Relaxed structures from a DFT study of Bi on Ca's site in CaF2 (Fm-3m)

They can include metastable forms and reference structures, such as a clean host or a free molecule. Learned potentials proposed many of the starting structures, and made any amorphous part.

A periodic cell (BiCa19F40, charge -3), relaxed in r2SCAN with forces of up to 0.23 eV/Å left:
60
Lattice="-2.7192 5.4383 8.1575 8.1575 5.4383 2.7192 -8.1575 5.4383 -2.7192" pbc="T T T"
F -6.465 7.205 -0.875
Ca -2.702 2.68 -0.008
Ca -5.417 5.463 0.027
Ca -2.683 8.227 -0.003
Ca -0.021 5.414 0.07
F -4.092 4.059 1.28
F -1.429 4.122 1.324
F -1.374 6.764 1.291
F -4.109 6.864 1.338
F 3.916 4.137 1.394
F 1.343 6.833 1.419
F 4.089 6.819 1.371
F -4.196 9.585 1.355
F 1.232 4.177 1.458
F -6.802 6.738 1.53
F 1.509 9.377 1.548
F -1.752 9.182 1.823
Ca -2.781 5.489 2.628
Ca 2.654 5.48 2.722
Ca -5.49 8.2 2.723
Ca -2.744 10.921 2.745
Ca -0.028 8.151 2.792
Ca -0.055 2.744 2.865
F -8.467 8.515 3.072
F -1.452 6.781 3.924
F -1.529 4.163 3.977
F -4.122 6.883 4.037
F 1.358 4.136 4.083
F 1.296 6.797 4.147
F 3.979 6.814 4.079
F 1.365 9.533 4.148
F -4.015 9.577 4.087
F -4.023 12.328 4.087
F -1.296 9.539 4.25
F -6.598 9.584 4.173
F -1.377 12.15 4.166
F 6.571 7.041 4.336
Bi -10.54 10.551 5.269
Ca -2.712 8.17 5.401
Ca -0.015 5.355 5.51
Ca 2.689 8.168 5.469
Ca -5.349 10.913 5.49
Ca -2.607 13.592 5.527
Ca -0.024 10.897 5.555
F -0.881 7.283 6.258
F 3.971 9.678 6.585
F -4.005 6.697 6.684
F -4.078 9.423 6.796
F -6.753 9.536 6.797
F 1.306 9.496 6.842
F -3.976 12.111 6.817
F -6.678 12.227 6.831
F 1.499 6.777 6.869
F -1.411 9.568 6.938
F 1.395 12.214 6.882
F -1.375 12.132 6.968
Ca 2.698 10.867 8.139
Ca 0.018 13.637 8.079
Ca -0.033 8.097 8.192
F 3.555 9.006 8.931

A periodic cell (BiCa19F40, charge -3), relaxed in r2SCAN with forces of up to 0.21 eV/Å left:
60
Lattice="-2.7192 5.4383 8.1575 8.1575 5.4383 2.7192 -8.1575 5.4383 -2.7192" pbc="T T T"
F -6.421 7.24 -0.908
Ca -2.735 2.726 -0.036
Ca -5.487 5.391 -0.035
Ca -2.741 8.229 0.062
Bi -0.008 10.56 0.328
F -1.438 6.638 1.163
F -4.04 4.142 1.303
F -4.197 6.822 1.298
F 1.179 6.753 1.312
F -4.273 9.676 1.334
F -1.39 4.008 1.362
F 1.263 4.188 1.398
F 3.942 4.155 1.424
F 4.012 6.771 1.369
F -6.887 6.884 1.542
F -2.284 8.62 2.291
F 2.272 8.605 2.328
Ca -2.729 5.505 2.636
Ca 2.607 5.55 2.709
Ca -5.433 8.204 2.711
Ca -0.02 8.214 2.743
Ca -2.715 10.806 2.721
Ca -0.014 2.772 2.788
F -1.345 6.75 3.999
F -4.077 6.8 3.981
F -9.52 9.397 4.038
F -4.056 12.254 3.989
F -1.393 4.122 4.086
F 1.29 4.149 4.109
F 4.091 6.848 4.071
F -6.823 9.551 4.072
F -4.115 9.551 4.101
F -1.377 12.246 4.127
F 1.301 6.831 4.152
F 6.792 6.808 4.241
F -1.302 9.633 4.268
F 1.321 9.673 4.273
Ca -2.706 8.173 5.379
Ca 2.719 8.219 5.379
Ca -5.388 10.932 5.411
Ca -2.735 13.587 5.379
Ca -0.037 5.459 5.486
Ca 0.004 10.958 5.57
F -4.317 7.068 6.519
F -1.108 7.104 6.538
F 4.109 9.563 6.634
F -6.643 9.59 6.7
F -3.953 12.137 6.693
F 1.448 6.824 6.801
F -4.018 9.54 6.785
F -6.661 12.26 6.776
F -1.331 12.283 6.848
F 1.384 9.538 6.868
F -1.316 9.595 6.886
F 1.382 12.312 6.897
Ca -2.737 10.844 8.12
Ca 0.021 8.18 8.204
Ca 2.716 10.895 8.164
Ca -0.025 13.636 8.274
F 3.653 9.089 9.051

A periodic cell (BiCa19F40, charge -2, atomic moments summing to 0.7 μB), relaxed in r2SCAN with forces of up to 0.20 eV/Å left:
60
Lattice="-2.7192 5.4383 8.1575 8.1575 5.4383 2.7192 -8.1575 5.4383 -2.7192" pbc="T T T"
F -4.018 6.848 -1.337
F -6.71 6.903 -1.208
Ca -2.696 2.767 -0.006
Ca -5.418 5.468 0.021
Ca -2.725 8.212 0.109
Bi -0.51 10.739 0.194
F -1.303 6.718 1.249
F -4.038 4.109 1.337
F -4.104 6.803 1.316
F -4.248 9.633 1.32
F -1.313 4.096 1.358
F 1.376 4.114 1.396
F 4.07 4.134 1.387
F 1.317 6.804 1.361
F 3.992 6.833 1.392
F -6.755 6.871 1.443
F 1.639 9.318 1.624
F -2.39 8.533 2.411
Ca -2.678 5.492 2.668
Ca 2.669 5.524 2.717
Ca -5.362 8.204 2.745
Ca -0.082 8.204 2.711
Ca -2.714 10.796 2.736
Ca 0.049 2.781 2.784
F -4.048 6.762 3.976
F -9.463 9.456 4.032
F -1.352 4.114 4.068
F 1.331 4.147 4.127
F -1.309 6.745 4.052
F 4.076 6.841 4.085
F 1.35 6.878 4.103
F -6.76 9.562 4.102
F -4.102 9.578 4.145
F -4.011 12.247 4.054
F -1.287 12.257 4.143
F -1.225 9.641 4.223
F 1.414 9.601 4.184
F 6.716 6.973 4.313
Ca -2.656 8.208 5.363
Ca 2.754 8.197 5.443
Ca -2.665 13.593 5.397
Ca 0.008 5.476 5.493
Ca -5.38 10.942 5.48
Ca 0.08 10.941 5.51
F -4.41 7.236 6.385
F -1.135 7.058 6.611
F 4.121 9.54 6.735
F 1.468 6.826 6.829
F -6.684 9.584 6.793
F -3.986 9.639 6.818
F -4.016 12.275 6.785
F -1.302 12.273 6.826
F 1.416 12.294 6.847
F 1.404 9.539 6.851
F -1.282 9.607 6.86
Ca -2.661 10.896 8.145
Ca 0.021 8.174 8.198
Ca 2.731 10.911 8.158
Ca 0.029 13.649 8.178
F 4.006 9.373 9.329

A periodic cell (BiCa19F40, charge -2, atomic moments summing to 0.7 μB), relaxed in r2SCAN with forces of up to 0.10 eV/Å left:
60
Lattice="-2.7192 5.4383 8.1575 8.1575 5.4383 2.7192 -8.1575 5.4383 -2.7192" pbc="T T T"
F -6.757 6.851 -1.297
Ca -2.716 2.721 -0.089
Ca -5.442 5.441 -0.012
Ca -2.731 8.152 0.039
F -1.33 6.658 1.241
F -1.311 4.037 1.323
F -4.06 4.061 1.305
F -4.097 6.781 1.301
F -4.255 9.561 1.326
F 1.38 4.073 1.405
F 4.068 4.096 1.371
F -6.763 6.809 1.401
F 1.298 6.771 1.385
F 3.904 6.764 1.411
F 1.581 9.312 1.585
F -2.12 8.742 2.139
Ca -2.666 5.413 2.63
Ca 2.663 5.457 2.74
Bi 7.574 5.464 2.679
Ca -0.035 8.165 2.739
Ca -2.729 10.811 2.734
Ca 0.048 2.73 2.755
Ca -5.383 8.148 2.761
F -4.002 6.685 3.912
F -1.344 4.066 4.042
F -1.336 6.729 4.018
F -9.486 9.475 4.016
F 1.319 4.079 4.13
F 1.35 6.821 4.111
F 4.071 6.8 4.085
F -6.773 9.53 4.084
F -4.063 9.533 4.08
F -4.016 12.218 4.065
F -1.296 12.211 4.126
F 1.382 9.542 4.163
F 6.683 6.963 4.297
F -1.293 9.563 4.264
Ca -2.725 8.132 5.413
Ca 2.752 8.156 5.437
Ca -2.665 13.568 5.394
Ca 0 5.447 5.468
Ca -5.368 10.858 5.462
Ca 0.044 10.88 5.496
F -4.894 7.635 5.931
F -1.098 7.032 6.588
F 4.13 9.492 6.714
F 1.483 6.781 6.824
F 1.421 9.512 6.833
F -6.728 9.582 6.791
F -3.935 9.636 6.834
F -6.756 12.241 6.79
F 1.355 12.249 6.793
F -4.031 12.252 6.774
F -1.32 12.261 6.82
F -1.27 9.582 6.891
Ca 2.712 10.946 8.14
Ca 0.032 8.147 8.175
Ca -2.649 10.88 8.158
Ca 0.02 13.632 8.178
F 3.966 9.342 9.272

A periodic cell (BiCa19F40, charge -2, atomic moments summing to 0.7 μB), relaxed in r2SCAN with forces of up to 0.16 eV/Å left:
60
Lattice="-2.7192 5.4383 8.1575 8.1575 5.4383 2.7192 -8.1575 5.4383 -2.7192" pbc="T T T"
F -4.099 4.12 -1.359
F -6.611 7.052 -1.075
Ca -2.748 2.703 -0.018
Ca -0.063 5.436 0.04
Ca -5.453 5.47 0.037
Ca -2.764 8.198 0.004
F -4.121 4.082 1.321
F -1.438 4.136 1.319
F -1.415 6.784 1.33
F 4.034 6.837 1.345
F -4.147 6.858 1.343
F -4.192 9.565 1.346
F 3.952 4.13 1.374
F 1.261 4.154 1.382
F -6.831 6.776 1.449
F 1.302 6.846 1.399
F 1.413 9.436 1.531
F -1.606 9.32 1.608
Ca -2.811 5.49 2.663
Ca 2.644 5.492 2.698
Ca -5.542 8.217 2.719
Ca -2.772 10.907 2.711
Ca -0.073 2.743 2.802
Ca -0.067 8.147 2.787
F -8.501 8.519 3.049
F 1.338 4.144 4.033
F -1.524 4.171 3.955
F -1.455 6.795 4.004
F -4.152 6.868 4.024
F 1.265 6.805 4.132
F 3.944 6.816 4.066
F 1.327 9.54 4.138
F -4.071 9.573 4.066
F -1.419 12.165 4.125
F -4.08 12.31 4.087
F -1.356 9.534 4.175
F -6.662 9.624 4.161
F 6.538 7.037 4.302
Bi -10.56 10.581 5.265
Ca -2.766 8.194 5.4
Ca -0.044 5.36 5.464
Ca 2.665 8.176 5.453
Ca -5.411 10.941 5.474
Ca -0.056 10.925 5.501
Ca -2.643 13.61 5.47
F -1.201 7.053 6.532
F -4.089 6.776 6.688
F 3.99 9.596 6.695
F 1.386 6.826 6.838
F -4.121 9.495 6.786
F 1.291 9.53 6.822
F -4.068 12.213 6.819
F 1.356 12.23 6.845
F -6.76 12.259 6.809
F -1.43 9.562 6.851
F -1.44 12.146 6.927
Ca 2.667 10.898 8.131
Ca -0.025 13.637 8.062
Ca -0.056 8.179 8.176
F 3.774 9.314 9.236

A periodic cell (BiCa19F40, charge +3), relaxed in HSE06:
60
Lattice="-2.7192 5.4383 8.1575 8.1575 5.4383 2.7192 -8.1575 5.4383 -2.7192" pbc="T T T"
F -6.951 6.66 -1.495
F -4.198 4.072 -1.323
F -4.199 6.806 -1.323
Bi 0 0.001 0.001
Ca -2.794 2.822 0.023
Ca 0.001 5.439 0.001
Ca -2.794 8.056 0.022
Ca -5.387 5.439 0.111
F -1.222 9.657 1.208
F 1.206 9.654 1.222
F -6.804 6.819 1.274
F -1.351 4.043 1.41
F 1.41 4.041 1.352
F -4.068 4.101 1.43
F -4.068 6.778 1.43
F -1.351 6.837 1.41
F 1.41 6.835 1.352
F -3.991 9.497 1.353
Ca 2.803 5.439 2.704
Ca -5.438 8.159 2.72
Ca 0.023 2.822 2.796
Ca -2.702 5.439 2.803
Ca 0.023 8.056 2.795
Ca -2.829 10.878 2.77
F 6.936 6.663 3.924
F -1.394 9.51 3.959
F 1.353 9.498 3.993
F -1.394 12.244 3.959
F 1.43 4.101 4.07
F 1.43 6.778 4.07
F 4.166 6.819 4.072
F -6.883 9.497 4.086
F -4.147 9.539 4.089
F -4.147 12.216 4.089
F -1.323 4.072 4.2
F -4.071 6.819 4.165
F -1.323 6.806 4.2
F -9.653 9.656 4.231
Ca 0.112 5.439 5.389
Ca 2.72 8.158 5.439
Ca -2.74 8.26 5.363
Ca -0.015 10.878 5.356
Ca -2.74 13.495 5.363
Ca -5.521 10.877 5.455
F -1.366 9.481 6.749
F 1.351 9.539 6.729
F 1.351 12.216 6.729
F -1.366 12.274 6.749
F 1.274 6.819 6.805
F -4.127 9.48 6.806
F -4.127 12.274 6.806
F -3.924 6.66 6.935
F 4.087 9.497 6.885
F -1.496 6.663 6.953
Ca 2.67 10.877 8.048
Ca 0.077 8.26 8.136
Ca 0.077 13.495 8.136
F 1.481 9.511 9.482
F 1.481 12.245 9.482
F 4.233 9.654 9.656

A periodic cell (BiCa19F40, charge +2, net moment 1 μB), relaxed in HSE06:
60
Lattice="-2.7192 5.4383 8.1575 8.1575 5.4383 2.7192 -8.1575 5.4383 -2.7192" pbc="T T T"
F -6.878 6.73 -1.433
F -4.153 4.075 -1.334
F -4.153 6.803 -1.334
Bi 0.001 0.002 0.001
Ca -2.77 2.789 0.015
Ca 0.001 5.439 0.001
Ca -2.77 8.089 0.015
Ca -5.404 5.439 0.077
F -6.8 6.814 1.307
F -1.284 9.587 1.279
F 1.279 9.586 1.286
F -4.071 4.095 1.404
F -1.354 4.059 1.395
F 1.395 4.059 1.356
F -4.071 6.783 1.404
F -1.354 6.82 1.395
F 1.395 6.819 1.356
F -4.024 9.502 1.358
Ca 2.779 5.439 2.709
Ca -5.437 8.158 2.72
Ca 0.015 2.789 2.772
Ca -2.707 5.439 2.779
Ca 0.015 8.089 2.772
Ca -2.794 10.877 2.754
F 6.873 6.73 3.998
F -1.384 9.513 4.005
F 1.358 9.502 4.026
F -1.384 12.242 4.005
F 1.405 4.095 4.072
F -4.075 6.814 4.133
F 1.405 6.784 4.072
F 4.133 6.814 4.077
F -6.85 9.502 4.082
F -4.122 9.533 4.086
F -4.122 12.222 4.086
F -1.333 4.075 4.154
F -1.333 6.803 4.154
F -9.59 9.587 4.161
Ca 0.077 5.439 5.405
Ca -2.732 8.228 5.387
Ca 2.72 8.158 5.439
Ca -5.496 10.877 5.45
Ca -0.01 10.877 5.38
Ca -2.732 13.527 5.387
F 1.307 6.814 6.801
F -4.112 9.497 6.803
F -1.363 9.497 6.764
F 1.354 9.533 6.755
F 1.354 12.222 6.754
F -4.112 12.258 6.803
F -1.363 12.258 6.764
F -3.996 6.73 6.873
F -1.433 6.73 6.88
F 4.082 9.502 6.852
Ca 0.053 8.228 8.144
Ca 2.686 10.878 8.082
Ca 0.053 13.527 8.144
F 1.435 9.513 9.492
F 1.435 12.242 9.492
F 4.162 9.586 9.592

A periodic cell (BiCa19F40, charge +1), relaxed in HSE06:
60
Lattice="-2.7192 5.4383 8.1575 8.1575 5.4383 2.7192 -8.1575 5.4383 -2.7192" pbc="T T T"
F -6.82 6.798 -1.362
F -4.12 4.08 -1.348
F -4.121 6.797 -1.348
Ca -2.769 2.767 0.006
Ca -5.428 5.438 0.049
Ca -0.013 5.439 0
Ca -2.768 8.111 0.006
F -6.814 6.807 1.343
F -4.09 4.088 1.379
F -1.371 4.073 1.373
F 1.36 4.075 1.358
F -4.091 6.79 1.379
F -1.372 6.802 1.373
F 1.36 6.803 1.358
F -4.077 9.51 1.356
F -1.369 9.518 1.351
F 1.339 9.518 1.356
Ca -2.725 5.439 2.744
Ca 2.731 5.439 2.711
Bi 8.143 5.44 2.719
Ca -5.452 8.158 2.72
Ca -2.783 10.877 2.742
Ca -0.006 2.768 2.755
Ca -0.006 8.11 2.755
F -1.384 12.236 4.049
F -1.361 4.08 4.108
F 1.366 4.088 4.078
F -4.088 6.806 4.095
F -1.361 6.798 4.108
F 1.366 6.79 4.078
F 4.081 6.806 4.076
F 6.787 6.796 4.07
F -9.533 9.517 4.087
F -6.826 9.51 4.082
F -4.111 9.525 4.08
F -1.384 9.519 4.05
F 1.343 9.509 4.063
F -4.112 12.229 4.079
Ca 0.035 5.439 5.416
Ca -2.737 8.205 5.402
Ca 2.706 8.159 5.438
Ca -5.476 10.877 5.446
Ca -0.02 10.877 5.414
Ca -2.737 13.549 5.402
F -4.084 6.796 6.802
F -1.377 6.798 6.807
F 1.33 6.806 6.802
F -4.105 9.512 6.799
F -1.374 9.512 6.784
F 1.346 9.526 6.778
F 4.069 9.51 6.814
F -4.106 12.241 6.799
F -1.374 12.242 6.783
F 1.346 12.228 6.778
Ca 2.681 10.877 8.108
Ca 0.022 8.205 8.151
Ca 0.023 13.55 8.152
F 1.376 9.518 9.505
F 4.075 9.518 9.52
F 1.376 12.236 9.505

A periodic cell (BiCa19F40, net moment 1 μB), relaxed in HSE06:
60
Lattice="-2.7192 5.4383 8.1575 8.1575 5.4383 2.7192 -8.1575 5.4383 -2.7192" pbc="T T T"
F -4.083 4.082 -1.355
F -6.797 6.815 -1.294
F -4.111 6.791 -1.348
Ca -2.759 2.747 0.001
Ca -5.433 5.439 0.04
Ca -0.013 5.438 0
Ca -2.766 8.122 0.016
F -1.375 6.706 1.313
F -4.191 9.528 1.339
F -1.373 4.047 1.367
F -4.094 4.081 1.359
F 1.353 4.074 1.376
F -6.808 6.805 1.377
F -4.101 6.794 1.377
F 1.342 6.806 1.358
F 4.056 6.795 1.354
F 1.413 9.502 1.38
F -1.649 9.247 1.622
Ca -2.729 5.431 2.715
Ca 2.7 5.441 2.709
Bi 8.145 5.44 2.718
Ca -0.038 8.126 2.739
Ca -5.458 8.166 2.722
Ca -2.768 10.853 2.738
Ca -0.014 2.753 2.756
F -1.388 6.777 3.997
F -1.379 4.082 4.097
F 1.321 4.089 4.085
F -4.093 6.802 4.085
F 1.356 6.799 4.078
F 4.071 6.802 4.072
F 6.766 6.832 4.092
F -9.511 9.484 4.066
F -6.817 9.514 4.086
F -4.102 9.517 4.08
F 1.347 9.514 4.073
F -4.066 12.227 4.073
F -1.366 12.234 4.06
F -1.357 9.539 4.16
Ca 0.022 5.463 5.42
Ca 2.713 8.15 5.435
Ca -2.708 8.189 5.418
Ca -5.446 10.875 5.448
Ca -0.017 10.885 5.442
Ca -2.731 13.563 5.402
F -1.097 7.069 6.535
F -4.159 6.814 6.777
F 1.445 6.787 6.819
F -4.088 9.51 6.799
F 1.355 9.522 6.78
F 4.063 9.511 6.78
F -1.371 9.61 6.844
F -4.099 12.242 6.782
F 1.348 12.235 6.799
F -1.372 12.268 6.791
Ca 0.02 8.193 8.142
Ca 2.688 10.876 8.117
Ca 0.014 13.569 8.157
F 1.365 9.525 9.506
F 4.052 9.501 9.452

A periodic cell (BiCa19F40, charge -1), relaxed in HSE06 with forces of up to 0.13 eV/Å left:
60
Lattice="-2.7192 5.4383 8.1575 8.1575 5.4383 2.7192 -8.1575 5.4383 -2.7192" pbc="T T T"
F -3.988 3.966 -1.312
F -6.599 7.043 -1.059
Ca -5.421 5.412 -0.077
Ca -2.667 2.638 0.014
Ca -2.744 8.12 0.012
F -4.072 4.035 1.337
F 1.303 4.116 1.325
F -4.096 6.736 1.34
F -1.382 6.755 1.341
F 3.985 4.04 1.352
F -1.363 4.107 1.379
F 4.067 6.739 1.371
F 1.35 6.762 1.352
F -1.404 9.398 1.368
F -4.104 9.467 1.352
F -6.828 6.743 1.458
F 1.353 9.33 1.474
Ca -2.73 5.393 2.707
Ca 2.68 5.389 2.69
Ca -5.452 8.091 2.674
Ca -0.056 8.092 2.742
Ca -2.721 10.85 2.688
Ca -0.03 2.698 2.753
F -1.396 6.737 4.036
F 3.998 6.737 4.048
F -4.103 6.768 4.017
F -6.807 9.379 3.976
F -4.081 12.201 4.049
F 1.346 4.065 4.06
F 1.315 6.768 4.057
F -4.127 9.501 4.053
F -1.39 9.477 4.072
F 1.343 9.491 4.087
F -1.357 4.041 4.196
F -1.383 12.176 4.163
F 6.614 6.943 4.288
Bi -10.507 10.595 5.16
Ca 2.728 8.148 5.387
Ca -2.788 8.172 5.384
F -8.282 10.833 5.388
Ca -5.521 10.833 5.416
Ca -2.785 13.535 5.423
Ca 0.052 5.447 5.466
Ca -0.011 10.847 5.459
F -1.362 6.924 6.606
F -4.124 6.765 6.665
F 1.449 6.821 6.71
F -4.074 9.479 6.789
F 1.345 9.472 6.792
F 4.076 9.491 6.755
F -1.376 9.55 6.783
F -6.663 12.23 6.818
F -4.047 12.157 6.77
F 1.347 12.18 6.84
F -1.336 12.343 6.821
Ca 2.669 10.83 8.137
Ca -2.72 10.862 8.144
Ca -0.001 8.057 8.176
Ca 0.064 13.579 8.21
F 3.867 9.385 9.417

A periodic cell (BiCa19F40, charge -2, net moment 1 μB), relaxed in HSE06:
60
Lattice="-2.7192 5.4383 8.1575 8.1575 5.4383 2.7192 -8.1575 5.4383 -2.7192" pbc="T T T"
F -6.635 6.997 -1.09
Ca -5.428 5.415 -0.074
Ca -2.69 2.645 0.011
Ca -2.753 8.123 0.025
F -4.089 4.039 1.334
F -4.104 6.746 1.335
F -1.408 6.727 1.308
F -4.168 9.48 1.348
F 3.97 4.045 1.383
F -1.383 4.083 1.351
F 1.285 4.086 1.354
F 1.296 6.715 1.351
F 3.986 6.738 1.383
F -6.822 6.753 1.456
F -1.555 9.318 1.522
F 1.593 9.203 1.724
Ca -0.033 2.675 2.726
Ca -2.731 5.382 2.699
Ca 2.642 5.396 2.7
Ca -5.457 8.096 2.684
Ca -0.054 8.117 2.742
Ca -2.723 10.843 2.698
F -4.105 6.749 3.987
F -1.412 6.719 3.962
F -6.781 9.377 3.983
F -4.032 12.195 4.048
F -1.357 4.016 4.109
F 1.318 4.06 4.067
F 3.991 6.742 4.06
F 1.308 6.776 4.069
F -4.106 9.483 4.054
F -1.382 9.49 4.136
F -1.357 12.168 4.143
F 1.326 9.514 4.206
F 6.613 6.916 4.261
Bi -10.52 10.419 4.948
F -8.317 10.809 5.335
Ca -2.76 8.146 5.407
Ca 2.715 8.146 5.404
Ca -5.478 10.825 5.422
Ca -2.746 13.535 5.401
Ca 0.034 5.456 5.486
Ca -0.015 10.845 5.491
F -1.041 7.204 6.419
F -4.295 6.926 6.583
F 1.547 6.775 6.74
F 4.068 9.482 6.747
F -6.643 9.433 6.819
F -4.033 9.527 6.785
F -6.673 12.22 6.822
F -4.047 12.188 6.755
F 1.346 12.19 6.845
F -1.318 12.336 6.8
F 1.352 9.463 6.851
F -1.374 9.648 6.85
Ca -2.732 10.879 8.148
Ca 2.651 10.856 8.14
Ca 0.003 8.04 8.187
Ca 0.024 13.62 8.226
F 3.82 9.38 9.39

A periodic cell (BiCa19F40, charge -3), relaxed in HSE06 with forces of up to 0.13 eV/Å left:
60
Lattice="-2.7192 5.4383 8.1575 8.1575 5.4383 2.7192 -8.1575 5.4383 -2.7192" pbc="T T T"
F -6.62 6.951 -1.189
Ca -2.723 2.677 -0.114
Ca -5.44 5.439 -0.013
Ca -2.747 8.214 0.061
F -1.324 6.687 1.198
F -4.051 4.056 1.276
F -1.317 4.077 1.3
F -4.102 6.772 1.296
F -4.328 9.544 1.344
F 1.356 4.109 1.417
F 4.007 4.086 1.365
F -6.752 6.816 1.448
F 1.263 6.769 1.402
F 3.836 6.797 1.398
F 1.581 9.304 1.609
F -2.233 8.644 2.253
Ca -2.659 5.413 2.601
Bi 7.286 5.425 2.709
Ca 2.66 5.466 2.742
Ca -0.063 8.173 2.718
Ca -2.733 10.795 2.656
Ca 0.07 2.74 2.767
Ca -5.369 8.133 2.801
F -3.974 6.65 3.925
F -9.357 9.376 3.901
F -1.347 4.065 3.997
F -1.319 6.708 3.998
F -3.994 12.205 4.04
F 1.293 4.095 4.141
F 1.337 6.839 4.11
F 4.019 6.813 4.091
F -6.725 9.543 4.099
F -4.033 9.554 4.081
F 1.402 9.556 4.185
F -1.266 12.199 4.159
F -1.249 9.557 4.271
F 6.679 7.041 4.368
Ca -2.723 8.125 5.394
Ca 2.762 8.165 5.443
Ca -2.639 13.553 5.372
Ca 0.002 5.45 5.468
Ca -5.335 10.857 5.471
Ca 0.054 10.878 5.512
F -4.951 7.698 5.857
F -1.093 7.052 6.558
F 4.163 9.467 6.652
F -3.986 12.204 6.741
F 1.497 6.78 6.829
F -6.724 9.606 6.788
F -3.889 9.603 6.837
F -1.305 12.231 6.847
F 1.354 12.24 6.807
F -6.696 12.251 6.787
F 1.448 9.521 6.851
F -1.24 9.589 6.91
Ca 0.032 8.136 8.176
Ca -2.649 10.878 8.154
Ca 2.69 10.97 8.216
Ca 0 13.659 8.172
F 3.954 9.267 9.184

A periodic cell (BiCa19F40, charge +3), relaxed in DD-RSH-CAM with forces of up to 0.33 eV/Å left:
60
Lattice="-2.7192 5.4383 8.1575 8.1575 5.4383 2.7192 -8.1575 5.4383 -2.7192" pbc="T T T"
F -6.98 6.631 -1.516
F -4.2 4.071 -1.321
F -4.2 6.806 -1.322
Ca -2.798 2.819 0.026
Ca 0.002 5.438 0
Ca -2.801 8.058 0.024
Ca -5.384 5.44 0.114
F -1.199 9.684 1.178
F 1.176 9.68 1.198
F -6.8 6.82 1.27
F -1.352 4.042 1.412
F 1.413 4.037 1.354
F -4.069 4.1 1.429
F -4.069 6.778 1.429
F -1.352 6.841 1.412
F 1.413 6.84 1.354
F -3.987 9.497 1.357
Ca 2.808 5.438 2.71
Bi 8.153 5.443 2.725
Ca -5.437 8.159 2.719
Ca 0.022 2.819 2.8
Ca -2.709 5.439 2.808
Ca 0.023 8.057 2.803
Ca -2.826 10.879 2.77
F 6.958 6.637 3.894
F -1.396 9.51 3.958
F 1.358 9.497 3.988
F -1.395 12.245 3.959
F 1.428 4.1 4.07
F 1.428 6.777 4.071
F 4.168 6.819 4.076
F -6.887 9.497 4.083
F -4.145 9.54 4.087
F -4.145 12.216 4.088
F -1.321 4.072 4.2
F -4.074 6.82 4.17
F -1.322 6.806 4.202
F -9.678 9.687 4.264
Ca 0.112 5.438 5.387
Ca 2.72 8.158 5.439
Ca -2.74 8.26 5.356
Ca -5.524 10.877 5.447
Ca -0.008 10.877 5.351
Ca -2.739 13.495 5.356
F -1.365 9.477 6.746
F 1.352 9.538 6.729
F 1.352 12.217 6.729
F -1.365 12.278 6.747
F 1.27 6.819 6.802
F -4.131 9.476 6.804
F -4.13 12.278 6.805
F 4.083 9.497 6.89
F -3.894 6.631 6.954
F -1.518 6.634 6.986
Ca 2.666 10.878 8.046
Ca 0.084 8.261 8.135
Ca 0.083 13.495 8.134
F 1.483 9.51 9.48
F 1.482 12.246 9.48
F 4.265 9.68 9.679

A periodic cell (BiCa19F40, charge +2, net moment 1 μB), relaxed in DD-RSH-CAM with forces of up to 0.21 eV/Å left:
60
Lattice="-2.7192 5.4383 8.1575 8.1575 5.4383 2.7192 -8.1575 5.4383 -2.7192" pbc="T T T"
F -6.9 6.708 -1.453
F -4.152 4.076 -1.332
F -4.151 6.802 -1.333
Bi -0.001 0.007 0.003
Ca -2.77 2.783 0.015
Ca 0.001 5.437 0.001
Ca -2.773 8.094 0.015
Ca -5.405 5.44 0.074
F -6.799 6.813 1.305
F -1.263 9.608 1.255
F 1.256 9.608 1.264
F -4.071 4.093 1.4
F -1.354 4.056 1.395
F 1.395 4.055 1.356
F -4.071 6.785 1.4
F -1.353 6.824 1.394
F 1.394 6.824 1.355
F -4.022 9.503 1.358
Ca 2.777 5.439 2.713
Ca -5.437 8.158 2.72
Ca 0.015 2.783 2.772
Ca -2.712 5.439 2.776
Ca 0.015 8.094 2.774
Ca -2.791 10.878 2.752
F 6.892 6.708 3.976
F -1.386 9.514 4.006
F 1.358 9.503 4.023
F -1.385 12.241 4.006
F 1.4 4.093 4.072
F -4.075 6.813 4.135
F 1.401 6.785 4.072
F 4.135 6.813 4.077
F -6.853 9.503 4.082
F -4.117 9.532 4.086
F -4.118 12.223 4.086
F -1.332 4.076 4.153
F -1.332 6.802 4.153
F -9.611 9.609 4.185
Ca 0.075 5.44 5.406
Ca -2.733 8.222 5.387
Ca 2.72 8.159 5.439
Ca -5.493 10.877 5.445
Ca -0.005 10.877 5.383
Ca -2.732 13.532 5.384
F 1.305 6.813 6.801
F -4.112 9.493 6.803
F -1.363 9.493 6.764
F 1.354 9.532 6.759
F 1.354 12.223 6.758
F -4.112 12.262 6.804
F -1.364 12.263 6.765
F -3.974 6.707 6.892
F -1.452 6.707 6.903
F 4.082 9.504 6.855
Ca 0.053 8.222 8.145
Ca 2.687 10.878 8.085
Ca 0.056 13.531 8.144
F 1.435 9.514 9.491
F 1.434 12.241 9.492
F 4.185 9.608 9.613
